Computed values

| crystal | symmetry | system | method | result | observed |
|---|---|---|---|---|---|
| PtSTe3V | P3m1 | - | r²SCAN+SOC | magnetization M 0.27 μ_B/atom | - |
| intermetallic Ni7Cu | Fm-3m | keeping the Ni7Ag lattice | DFT-HSE06 | lowest zone-center optical phonon frequency (negative if imaginary) 130.2 cm-1 | - |
| Be2STe3Zn2 | Pm | - | r²SCAN+SOC | energy relative to the composition-weighted average of BeZnTe2 and BeZnS2 in their Pmn21 forms 60.28 meV/atom | - |
| Ti2Sn3C5 | P3m1 | - | DFT-PBEsol | hole eff. mass (directional harmonic avg.) 0.460 m_0; Voigt–Reuss–Hill shear modulus 71.91 GPa; E_Hill 185.3 GPa; elastic stiffness constant C11 267.7 GPa; elastic stiffness constant C12 119.9 GPa | - |
| Co2AlGe2 | P-3m1 | +2% biaxial strain in the (0001) plane | SCAN | average DOS within approximately ±0.2 eV of the Fermi level 0.361 states/eV per atom | - |
| As2Ga4InN2Sb | Cm | - | DFT (LDA) | average DOS within approximately ±0.4 eV of the Fermi level 0.098 states/eV per atom | - |
| rocksalt strontium sulfide | Fm-3m | - | HSEsol | theoretical band gap E_g 3.33 eV | band gap 4.1 eV |
| TaZrVN3 | P-6 | - | DFT-PBEsol | basal-plane ρλ 25.02 10⁻¹⁶ Ω m²; c-axis resistivity–mean free path product 13.01 10⁻¹⁶ Ω m²; Poisson's ratio (Hill) 0.267; longitudinal sound speed in the polycrystalline material 7.188 km s⁻¹; transverse wave speed c_T in a polycrystalline solid 4.056 km s⁻¹; θ_D from the mean sound velocity 607.0 K | - |